Computed values

HSE06+D3 gives ICl3 in Pnma an E_form of -0.23 eV per atom. Experiment gives ICl3 (P-1) a formation enthalpy of -21.8 kcal/mol (298 K). r²SCAN gives GdTaO3 in P21 a shear elastic modulus of 71 GPa and a Young modulus of 188 GPa. r²SCAN gives hexagonal BaO₆RbTaTi in P6₃/mmc a calculated lowest direct bandgap of 2.40 eV. r2SCAN+rVV10 gives Sb2TeSe2 in R-3m a cell volume per atom of 28.9 Å³/atom. Experimentally, Sb2TeSe2 (R3m) has a volume of 28.79 Å³/atom (diffraction). r²SCAN predicts that AlBO3 in C2/c has a calculated density of 3.81 g/cm³ and an E_coh of 6.57 eV per atom. r2SCAN+U predicts that orthorhombic O₄SnW has a cell volume per atom of 13.8 Å³/atom. In experiments on it, the volume is 13.65 Å³/atom (diffraction). MPB, on r2SCAN+rVV10 with the gap of HSE06 predicts that rhombohedral Hg₃Mo₈Se₁₆ in R-3m has a smallest distance between the centers of two waveguides for 1550 nm light of 868 nm. r²SCAN predicts that hexagonal NSb in P6₃mc has a total magnetic moment per atom of 0.00 μ_B/atom. Boltzmann equation in r2SCAN predicts that LiGa2Al3O8 in P4332 (temperature: 300) has an orientation-averaged phonon thermal conductivity at 300 K from r²SCAN Boltzmann transport calculations of 29.03 W m⁻¹ K⁻¹, a lowest directional κL at 300 K (r2SCAN) of 29.0 W m⁻¹ K⁻¹, a lattice thermal conductivity anisotropy ratio κ_max/κ_min at 300 K (BTE, r2SCAN) of 1.00, an average phonon linewidth-to-frequency ratio at 300 K from the Boltzmann transport equation with r2SCAN of 0.79 % and a wave-like tunneling fraction of the lattice thermal conductivity at 300 K from the Boltzmann transport equation with r2SCAN of 3.17 %. r²SCAN gives rhombohedral Al₂N₄W in R-3 a total magnetic moment per atom of 0.00 μ_B/atom. r²SCAN gives cubic CdOSc₃ in Pm-3m a total magnetic moment per atom of 0.00 μ_B/atom. r²SCAN predicts that tetragonal BaBiLaTe in P4/mmm has an E_form of -1.62 eV per atom. Boltzmann equation in r2SCAN predicts that tetragonal CuGaGeTe₄ in I-4 (temperature: 300) has an orientation-averaged phonon thermal conductivity at 300 K from r²SCAN Boltzmann transport calculations of 4.81 W m⁻¹ K⁻¹, a lowest directional κL at 300 K (r2SCAN, phonon BTE) of 4.38 W m⁻¹ K⁻¹, a lattice thermal conductivity anisotropy ratio κ_max/κ_min at 300 K (BTE, r2SCAN) of 1.30, an average phonon linewidth-to-frequency ratio at 300 K from the Boltzmann transport equation with r2SCAN of 1.23 % and a wave-like tunneling fraction of the lattice thermal conductivity at 300 K from the Boltzmann transport equation with r2SCAN of 0.85 %. r²SCAN gives the (11-2) surface of TaBeB in C2/m a work function φ of 4.56 eV. r2SCAN+rVV10 gives rhombohedral In₂₇Rb₈Sb₁₉ in R3 an E_form of -0.31 eV per atom. AMSET in r2SCAN with spin-orbit coupling predicts that rhombohedral Cs₂Pd₃PtSe₆ in R-3m (temperature: 300, carriers: electrons, doping: 19) has an n-type carrier mobility at 300 K computed with AMSET of 29 cm²/(V s), a Seebeck coefficient calculated with AMSET at 300 K and an electron concentration of 10¹⁹ cm⁻³ of -447 μV/K and a peak n-type thermoelectric power factor S²σ at 300 K from AMSET of 66.1 μW/(cm K²). r²SCAN predicts that the tetragonal AgBa₂LaO₁₂Ti₄ (112) surface in I4/mmm has a surface energy per unit area of 0.95 J/m2. r2SCAN+rVV10 predicts that monoclinic ordered SnTe₀.₂₅Se₀.₇₅ in Pm has a calculated density of 6.10 g/cm³, an E_hull (compound itself excluded from the hull) of 14 meV per atom and an E_coh of 3.47 eV per atom. HSE06 gives rhombohedral O₆RbTe₂ in R-3m a calculated band-gap energy of 1.70 eV. r²SCAN predicts that the delafossite CuO₂Rh (01-12) surface has an ionisation energy of 4.79 eV. r2SCAN+DMFT at 600 K with no U on the anions gives CrTiO3 in Cc (double counting: following, bands: r2scan, kelvin: 600, wavelength: 633) (remark: as a metal, which may be false) a paramagnetic-phase gap from DMFT optics of 0.0 eV, a reflectivity at 633 nm (DMFT) of 18 %, an optical absorption coefficient α at λ = 633 nm (DMFT) of 18.3 per μm, a DMFT optical conductivity integrated up to 0.5 eV, normalized to the band-structure value of 49 %, a DMFT solar absorptance of a flat metal surface of 75 % and a T_vis of a 10 nm metal film from DMFT of 72 %. r²SCAN predicts that rhombohedral AlBiO₃ in R3c has a calculated density of 8.47 g/cm³, an E_hull (compound itself excluded from the hull) of 53 meV per atom and an E_coh of 5.14 eV per atom. Measurements on it find a density of 8.201 g/cm³ (perovskite, from unit-cell volume). HSE06 gives cubic Al₃FGe₃O₁₂Tl₄ in P-43n a calculated lowest direct bandgap of 4.89 eV. HSE06 predicts that trigonal BaF₆IrLi in P-31c has a wavenumber of the most intense Raman band calculated with HSE06 of 564 cm^-1, an absolute Raman efficiency of the dominant line above 50 cm⁻¹ at the HSE06 level of 30.8 10⁻⁹ per cm and steradian, a sum of HSE06 scattering efficiencies of all Raman peaks above 50 cm⁻¹ excluding longitudinal optical phonons of 86.1 10⁻⁹ per cm and steradian, a strongest-peak-to-total Raman area ratio A_peak/A_total (HSE06) of 36 % and an ω_max(Γ) in HSE06 without LO-TO splitting of 570 cm^-1.